compound  space group  case  method  remark  result  expt.
ZrSnSe₄  -  two-dimensional (2D) nanosheet, under an in-plane biaxial strain of -0.75%  DFT-PBE  -  computed band gap 0.00 eV  -
HfZrTi₂O₈  C222, #21  under uniaxial strain of +1.6% in the [001] direction  DFT-PBEsol  -  energy relative to the unstrained cell 1.337 meV/atom; uniaxial stress, positive in tension 2.250 GPa  -
Sr4Nb2O9  P-3m1  -  SCAN  doubtful  hole mass (harmonic mean over directions) 1.887 m_e  -
Ga4P2AsSb  Amm2  -  PET-OMat-S (machine-learned potential)  -  formation energy -0.28 eV/atom  -
AgCo₂Sn  Pmm2, #25  -  MACE-MPA-0 (machine-learned potential)  -  shear modulus (Hill average) 32.63 GPa; Young's modulus (Hill average) 88.08 GPa  -
CdZn₄S₅  I4̄m2, #119  -  DFT-PBEsol  -  formation energy -0.77 eV/atom  -
CuBr  P6₃/mmc, #194  -  DFT (LDA)  -  volume 19.7 Å³/atom  CuBr (F-43m): volume = 23.03 Å³/atom (diffraction)
Li₂TaNbO₆  R3̄, #148  -  DFT-PBEsol  -  hole mass (harmonic mean over directions) 1.679 m_e  -